Calculated properties

Ba₃Cd₂Bi₃ [P-4m2]
functional: DFT (PBE)
D_calc: 6.603 g/cm3
mean nearest-neighbour (NN) spacing: 3.495 Å
lattice constant a: 4.967 Å
lattice constant c: 12.88 Å
mean first-shell distance at the Cd site: 3.466 Å

K2AuAsCl6 [Fm-3m]
functional: PET-MAD-S 1.6 (machine-learned potential)
ΔE_f: -1.23 eV/atom

OsFeSb₃As [Pm], -1.5% uniaxial strain along [010]
functional: DFT (PBEsol)
remark: doubtful
DOS within ~0.2 eV of E_F: 0.246 states/eV per atom

MgCdZn₂O₄ [P3m1], -1.5% biaxial strain in the (0001) plane, other dimensions held
functional: HSE06@PBE
calculated VBM–CBM gap: 1.84 eV

hcp magnesium metal
functional: DFT (PBE)
mean atomic volume: 22.8 Å³ per atom
experimental value: volume 23.24 Å³/atom (diffraction)

Al8Se5S3 [P3m1]
functional: HSE06@PBE
calculated minimum direct band gap: 3.104 eV

ZrTiCo₂Bi₂ [P-4m2]
functional: DFT (PBEsol)
mean atomic volume: 18.5 Å³ per atom

4H-tin(IV) sulfide [P6₃mc]
functional: PBE+D3(BJ)
energy relative to the 1T phase: 0.860 meV atom⁻¹